First-principles data

Formula; Space group; System; measured; Functional; Result
hexagonal niobium tin boride (Nb2SnB); P63/mmc, hexagonal; -; -; PBEsol; "shear modulus 87 GPa; Young's modulus 223 GPa"
cubic thallium sulfide (TlS); Fm-3m, cubic; (100) facet; -; r²SCAN; surface energy 0.2 J/m²
FeW2O6; Immm; -; -; r²SCAN; net magnetic moment 0.0 μB per atom
rhombohedral LaBi3Ge3Se9S3; R3c, rhombohedral; -; -; r²SCAN; net magnetic moment 0.0 μB per atom
rhombohedral sodium lithium arsenide (Na2LiAs); R3m, rhombohedral; temperature: 300; -; Boltzmann equation in PET-MAD, on a structure that the potential relaxed and DFT didn't; "share of the lattice thermal conductivity that is tunnelling between modes at 300 K by the Boltzmann equation in a learned potential 7.74 %; share of the heat-carrying phonons' scattering that is by four-phonon collisions at 300 K by the Boltzmann equation in a learned potential 10.9 %; free path beyond which half of the heat is carried at 300 K by the Boltzmann equation in a learned potential 9.7 nm; lattice thermal conductivity along a at 300 K by the Boltzmann equation in a learned potential 2.12 W/(m K); lattice thermal conductivity along b at 300 K by the Boltzmann equation in a learned potential 2.12 W/(m K); lattice thermal conductivity along c at 300 K by the Boltzmann equation in a learned potential 1.43 W/(m K)"
half-Heusler TaFeSb; F-43m; (110) surface, no spin; -; r²SCAN; work function 4.2 eV
cubic niobium iridium silicide (Nb6IrSi); F4132, cubic; (211) facet; -; r²SCAN; work function 3.9 eV
MgWO4; P-43m; -; MgWO4 (wolframite, monoclinic, P2/c): band gap 4.06 eV; r2SCAN+U; calculated least direct gap 5.25 eV